Simulation summary

crystal	symmetry	system	method	result	experimental value
Sr₃Zn₃BiAs₂H₃	R3, no. 146	at 2.5 gigapascals	HSE06	a-axis length 7.412 Å; c 14.46 Å; ρ 5.945 g/cm^3; average nearest-neighbor distance 2.114 Å; shortest Sr–X distance (X in the first shell) 2.477 Å; d_max from Sr to its first coordination shell 2.538 Å	-
layered alpha-LiAlO₂	-	-	r2SCAN	a-axis length 2.795 Å; c 14.13 Å; ρ 3.436 g/cm^3; average nearest-neighbor distance 1.954 Å; average distance d_avg from Li to the 6 nearest atoms 2.097 Å	a = 2.799, c = 14.18 Å, density = 3.41 g/cm³ (α)